Calculated properties

PbO (lead(II) oxide) (Fm-3m) by GGA-PBEsol → longitudinal sound speed in the polycrystalline material 3.781 km/s, S-wave velocity of the polycrystalline material 1.913 km/s, Debye temperature Θ_D from the average sound velocity 246.6 K
Mg2Ta2O7 (C2/m) by DD-r2SCANH → computed smallest direct gap 6.991 eV, median ħω of optical transitions 11.98 eV
UCu2Ge2 (P4/nmm) by PBEsol+SOC → density of states within about 0.2 eV of the Fermi energy 1.410 states/eV per atom, largest single-site spin moment (m_max) 1.746 μ_B, maximum magnitude of the site-projected orbital moment 2.712 μ_B [experiment: UCu2Ge2 (ThCr2Si2 type, I4/mmm): ordered moment 1.6 μB (for U)]
Rb2CrCl2Br2 (I4/mmm) by SevenNet-l3i5 (machine-learned potential) → stiffness matrix element C44 1.37 GPa, ν_H 0.377
Np3Te4 (I-43d) by PBEsol+SOC → largest single-site spin moment (m_max) 3.709 μ_B, maximum magnitude of the site-projected orbital moment 3.342 μ_B
Cr4FeAl5 (P4/mmm), on the lattice of Ti4FeAl5 by GGA-PBEsol → magnetic moment 1.20 μB per atom
Zr4FeN2 (Cmcm), spins ferromagnetic by GGA-PBEsol (remark: doubtful) → largest single-site spin moment (m_max) 0.128 μ_B
Ba2CoWO6 (Fm-3m) by TPSS → magnetic moment 0.30 μB per atom [experiment: saturation moment per atom 0.21 μB (in a saturating field, 1.6 K, pulsed-field magnetization)]